DFT results

At the DFT-LDA level, rhombohedral NbRu3 (space group No. 166) shows a volume of 14 Å³/atom.

According to PET-OMat-S (machine-learned potential), tetragonal AlB2As3 (space group No. 119) (external pressure of 7.5 GPa) has a volume of 16 Å³/atom.

At the PET-OMat-S (machine-learned potential) level, orthorhombic TaRh2B4 (space group No. 71) shows a volume of 10 Å³/atom.

At the r²SCAN level, chalcopyrite ZnGeAs2 (space group No. 122) (biaxial ε∥ = +2.4%, (110) plane) shows a volume of 23 Å³/atom. Measurements on unstrained ZnGeAs2 (I-42d) find a volume of 22.40 Å³/atom (diffraction).

According to r²SCAN, rhombohedral Al6GaP3As4 (space group No. 160) has a volume of 22 Å³/atom.

According to MACE-MPA-0 (machine-learned potential), orthorhombic Ta2Nb2AsN3 (space group No. 25) (biaxial ε∥ = -1.6%, (001) plane) (remark: doubtful: it relaxed to a cell whose proportions differ from the given one's by over 8%) has a volume of 13 Å³/atom.

According to r²SCAN, rhombohedral SrBi2TiO6 (space group No. 146) (external pressure of 4 GPa) has a volume of 14 Å³/atom.

According to MACE-MPA-0 (machine-learned potential), orthorhombic AuInSn (space group No. 31) has a volume of 25 Å³/atom.

According to SevenNet-l3i5 (machine-learned potential), tetragonal NiPtAl2 (space group No. 123) (-0.8% [001] uniaxial strain) (remark: doubtful: it relaxed to a cell whose proportions differ from the given one's by over 8%) has a volume of 13 Å³/atom.

At the GGA-PBEsol level, Ti6TaMoGe4 (space group C2/m) shows a volume of 15 Å³/atom.

According to HISS, tetragonal ZrPd2Zn (space group No. 139) has a volume of 16 Å³/atom.

At the r²SCAN level, La4SnPb3O4 (space group I4mm) shows a volume of 24 Å³/atom.

At the r²SCAN+rVV10 level, CoPtNiSi3 (space group R3m) shows a volume of 13 Å³/atom.

At the PET-OMAD-S (machine-learned potential) level, K2Tl3InBr6 (space group C2) (+1.5% biaxial strain in the (001) plane) shows a volume of 35 Å³/atom.

At the mBEEF level, tetragonal Hf3TaPd2 (space group No. 99) shows a volume of 18 Å³/atom.

At the mBEEF level, hexagonal Ca2NI (space group No. 194) (biaxial ε∥ = +1%, (10-10) plane) shows a volume of 24 Å³/atom.

At the r²SCAN+rVV10 level, GaY2ScN4 (space group Cm) shows a volume of 13 Å³/atom.

According to PET-OMAD-S (machine-learned potential), NaCl-type YS has a volume of 20 Å³/atom. Experiment gives it a volume of 20.65 Å³/atom (diffraction).

According to GGA-PBEsol, tetragonal ordered In0.5Al0.5P0.25As0.75 (space group No. 115) has a volume of 25 Å³/atom.

At the SCAN level, tetragonal LaOsSi3 (space group No. 107) (biaxial ε∥ = -3%, (001) plane) shows a volume of 17 Å³/atom.

According to vdW-DF2, hexagonal Ti4CuC2Sb (space group No. 187) has a volume of 15 Å³/atom.

At the HSE level, rhombohedral CaPd2Sn (space group No. 166) (+4.5% [1-100] uniaxial strain) shows a volume of 22 Å³/atom.

At the BEEF-vdW level, monoclinic ScBrI2 (space group No. 8) shows a volume of 49 Å³/atom.

At the r²SCAN level, rhombohedral ScInS2 (space group No. 160) shows a volume of 23 Å³/atom.

According to PET-OMat-S (machine-learned potential), tetragonal Nb3Ti4Mo (space group No. 123) has a volume of 17 Å³/atom.

According to PET-OMat-S+D3(BJ) (machine-learned potential), orthorhombic Sb4Se3 (space group No. 62) (remark: doubtful: it relaxed to a cell whose proportions differ from the given one's by over 8%) has a volume of 29 Å³/atom.

At the r²SCAN level, orthorhombic Ag2CuAl (space group No. 47) shows a volume of 15 Å³/atom.

According to HSE, hexagonal Ni3N (biaxial ε∥ = +2.4%, (10-10) plane) has a volume of 10 Å³/atom.

According to GGA-PBEsol, trigonal HfNb3Mo2N6 (space group No. 156) has a volume of 10 Å³/atom.

At the HSE level, trigonal Sc3SbBi2 (space group No. 164) shows a volume of 26 Å³/atom.

At the r²SCAN level, Rb2PBr5 (space group I4mm) shows a volume of 36 Å³/atom.

At the r²SCAN level, tetragonal NaLiS (space group No. 131) shows a volume of 20 Å³/atom.